- monoclinic AlNbO<sub>4</sub> [P2<sub>1</sub>, No. 4]: GGA-PBE calculated energy gap 2.59 eV
- monoclinic Ti<sub>2</sub>WPtSi<sub>4</sub> [Pm, No. 6]: r²SCAN calculated energy gap 0.00 eV
- bronze-phase TiO<sub>2</sub>: GLLB-SC calculated energy gap 5.13 eV [measured: band gap = 3.0 eV (TiO2 (B), n-type)]
- stannite-type Cu<sub>2</sub>CdSiTe<sub>4</sub>: HSE calculated energy gap 1.24 eV
- monoclinic AgBiO<sub>2</sub> [C2/c, No. 15], on the lattice of KBiO2: r²SCAN calculated energy gap 1.29 eV
- cubic Tl<sub>2</sub>TeCl<sub>6</sub> [Fm-3m, No. 225], +1.5% biaxial strain in the (001) plane: HSE06@PBE calculated energy gap 2.96 eV
- trigonal Zn<sub>2</sub>SSe [P3m1, No. 156]: rSCAN calculated energy gap 2.11 eV
- wurtzite BN: PBE+D4 calculated energy gap 5.18 eV [measured: BN (hexagonal (hBN), P63/mmc): optical gap = 5.9 eV (electron energy loss spectroscopy)]